When orthorhombic tridymite (silicon(IV) oxide) [C222₁, orthorhombic] (uniaxially strained by +0.5% along [100]) is calculated with MACE-MPA-0 (machine-learned potential), the volume is 16 Å³/atom. When unstrained SiO2 (C2221) is measured, the volume is 15.08 Å³/atom (diffraction).
When Ga₄NPAs₂ [I4̄, tetragonal] (under biaxial strain of +1% in the (001) plane) is calculated with HSE06@PBE, the calculated band gap is 1.1 eV.
When sulvanite copper niobium sulfide (uniaxially strained by +2% along [001]) is calculated with DFT (r2SCAN), the energy relative to the unstrained cell is 2.197 meV/atom and the uniaxial stress, positive in tension is 1.849 GPa.
We ran vdW-DF-cx on PbHfSr₂O₆ [P4/mmm, tetragonal] (under 6 GPa pressure) and found that its calculated band gap is 2.3 eV.
When MoWSe₂Te₂ [P3m1, trigonal] ([112̄0], [0001] shear strain component = +6.75%) is calculated with SevenNet-0+D3(BJ) (machine-learned potential), the energy relative to the unstrained cell is 3.394 meV/atom and the shear stress is 0.660 GPa.
When ScGeBi₃S₇ [P3m1, trigonal] is calculated with hybrid DFT (HSE06), the calculated smallest direct gap is 1.420 eV.
When Ag₃HBr₂ [P3̄m1, trigonal] is calculated with RPBE, the lowest optical phonon at the zone centre (negative if imaginary) is -624.2 cm⁻¹.
We ran DFT (PBE) on LiTi2Te4 [Fd-3m] and found that its volume is 28 Å³/atom.
We ran DFT (PBEsol) on RuNiAl2 [Fm-3m] and found that its density of states within about 0.2 eV of the Fermi level is 0.398 states/eV per atom, its mean Fermi velocity is 4.503 10⁵ m/s, its shear modulus (Hill average) is 92.72 GPa, its Young's modulus (Hill average) is 240.3 GPa, its elastic constant C11 is 276.2 GPa and its elastic constant C12 is 156.1 GPa.
When NiPtCoFe [Pmmm, orthorhombic] is calculated with EAM (force field), the volume is 12 Å³/atom.
When nickel monoaluminide [R3̄m, rhombohedral] (under biaxial strain of +0.8% in the (0001) plane) is calculated with EAM (force field), the lowest optical phonon at the zone centre (negative if imaginary) is 195.9 cm⁻¹.
When Fe₄C [Pm3̄m, cubic] (without spin polarization) is calculated with DFT-LDA (remark: doubtful), the density of states within about 0.4 eV of the Fermi level is 1.863 states/eV per atom and the energy relative to the ferromagnetic start is 151.5 meV per Fe atom.
When Si₂CSn [Pmm2, orthorhombic] is calculated with DFT (PBE), the density of states within about 0.2 eV of the Fermi level is 0.252 states/eV per atom and the mean Fermi velocity is 8.576 10⁵ m/s.
When SnCd₂GeO₆ [R3, rhombohedral] is calculated with MACE-MPA-0 (machine-learned potential), the bulk modulus is 153 GPa.
We ran DFT (PBE) on delta′-niobium(III) nitride (remark: doubtful) and found that its mean distance to the nearest neighbour is 2.209 Å and its lattice constant c is 5.553 Å. Experimentally, it has a = 2.968, c = 5.549 Å (δ', anti-NiAs type, 298 K).
We ran DFT (PBE) on CoMnNa₂As₂ [P4̄m2, tetragonal] (remark: doubtful: it includes the strain energy of another functional's geometry) and found that its energy of formation is -0.3 eV/atom.